DFT results

Crystal & Space group & Case & Theory & Result & experiment \\
\hline
AuTe2Cl & Cmcm & - & PBE & cell parameter a 4.116 Å; b-axis length 12.54 Å; c lattice constant 8.774 Å; density 7.152 g/cm3; average distance from each atom to its closest neighbor 2.848 Å; min. Te–1NN distance 2.717 Å & a = 4.02, b = 11.867, c = 8.773 Å (diffraction, on the paper's own axes) \\
Li$_6$CO & P$\bar{6}$m2 & - & PBE & cell parameter a 3.704 Å; c lattice constant 6.570 Å; density 1.482 g/cm3; average distance from each atom to its closest neighbor 2.094 Å & - \\
TiMnGa2 & Cmmm & +2.25% biaxial strain in the (001) plane & PBEsol & cell parameter a 5.480 Å; b-axis length 11.06 Å; c lattice constant 3.793 Å; density 7.000 g/cm3; average distance from each atom to its closest neighbor 2.668 Å; min. Ga–1NN distance 2.660 Å & - \\
Ge$_2$Sb$_2$SeTe$_4$ & Cm & - & PBEsol & cell parameter a 13.15 Å; b-axis length 5.937 Å; c lattice constant 9.347 Å; density 6.246 g/cm3; average distance from each atom to its closest neighbor 2.795 Å; angle between the a and c axes of the conventional cell 134.5 deg & - \\